First-principles data

| Crystal | Space group | System | Theory | Remark | Result | experimental value |
|---|---|---|---|---|---|---|
| wurtzite indium phosphide | - | under uniaxial strain of +1.5% in the [1-100] direction | SCAN+rVV10 | - | volume per atom 25.5 Å3/atom | unstrained InP (F-43m): volume = 25.03 Å³/atom (diffraction) |
| MgCd2Hg2Se5 | I-4m2, no. 119 | under uniaxial strain of -2.4% in the [110] direction | MACE-MPA-0 (machine-learned potential) | - | energy difference ΔE with respect to the unstrained lattice 1.088 meV atom⁻¹; uniaxial stress (tension positive) -0.464 GPa | - |
| BaAlAs2O8 | P-3m1, no. 164 | - | PBEsol | - | DOS within ~0.4 eV of EF 0.568 states/eV per atom; G_VRH 28.67 GPa; E_Hill 76.04 GPa; single-crystal elastic constant C11 163.1 GPa; single-crystal elastic constant C12 85.40 GPa; single-crystal elastic constant C13 33.04 GPa | - |
| Sb2SnSe5 | P1 | -2.4% biaxial strain in the (001) plane, other dimensions held | SevenNet-l3i5+D3(BJ) (machine-learned potential) | without LO-TO splitting | highest phonon wavenumber at q = 0 (without LO–TO splitting) 239 cm⁻¹ | - |
| B1 zirconium nitride | - | under uniaxial strain of -1.2% in the [001] direction | r²SCAN | - | volume per atom 12.0 Å3/atom | unstrained ZrN (Fm-3m): volume = 11.99 Å³/atom (diffraction) |
| In5As4Sb | Imm2, no. 44 | - | PBEsol | - | ΔHf -0.16 eV/atom | - |
| CsNaNb2O6 | Pm | - | PBEsol | doubtful: it relaxed to a cell whose proportions differ from the given one's by over 8% | mh* (harmonic average over directions) 1.615 mₑ; G_VRH 27.24 GPa; E_Hill 71.12 GPa; isotropic Poisson ratio (VRH) 0.305; polycrystalline P-wave velocity 4.509 km/s | - |
| 2H-WSe2 | P63/mmc | at 1.5 GPa | r2SCAN+D3(BJ) | - | cell length a 3.284 Å; lattice constant c 12.81 Å; ρ 9.491 g/cc; mean nearest-neighbor separation 2.525 Å; min. Se–1NN distance 2.525 Å; maximum first-shell bond length around selenium 2.525 Å | WSe2 (2H, P63/mmc) at ambient pressure: a = 3.286 Å; WSe2 (hexagonal, P63/mmc) at ambient pressure: density = 9 g/cm³ |
| BaMg2AgZn | I4mm, no. 107 | - | HISS+SOC | - | calculated band gap Eg 0.00 eV | - |
| Cu2ZrSe3 | C2/m, no. 12 | - | PBEsol | - | K0 54 GPa | - |
| ZrTa3SiGe3Te4 | Cm | - | HSE06+D3(BJ) | - | volume per atom 20.3 Å3/atom | - |
| BaMgS2 | Pnma | - | PBEsol | - | volume per atom 25.3 Å3/atom | - |